DFT results

crystal; symmetry; case; theory; remark; mean atomic volume [Å^3/atom]; observed
WO3; P4/nmm; under biaxial strain of -0.8% in the (001) plane; PET-MAD-S 1.6 (machine-learned potential); -; 13.8; unstrained WO3 (P4/nmm): volume 13.83 Å³/atom (diffraction)
ordered Cd0.6Zn0.4O; R-3m; -; DFT-PBE; -; 12.1; -
ordered Ge0.8Si0.2; R-3m; -; GFN1-xTB (tight binding); -; 23.9; -
ordered In0.4Ga0.4Al0.2Sb; F222; -; DFT-PBEsol; doubtful: it relaxed to a cell whose proportions differ from the given one's by over 8%; 31.1; -
PbFe2SnO6; P4/mmm; at 1.5 gigapascals; SevenNet-l3i5 (machine-learned potential); -; 11.6; -
stannite Cu2HgSiTe4; I-42m; -; DFT (LDA); -; 26.7; -
B2 RuSi; -; -3% strain applied along the [001] axis; PET-MAD-S 1.6 (machine-learned potential); -; 12.2; -
ordered Ge0.2Si0.8; Cm; -; DFT-PBE; -; 21.1; -
TaVS5; Pmm2; at 6 gigapascals; DFT (LDA); -; 18.8; -
As3N5; Imm2; under biaxial strain of -2.4% in the (100) plane; r2SCAN+rVV10; -; 10.7; -
HfMo2CN2; P3m1; -; DFT (r2SCAN); -; 10.8; -
Mo4InSe8; F-43m; -; DFT-PBEsol; -; 20.7; -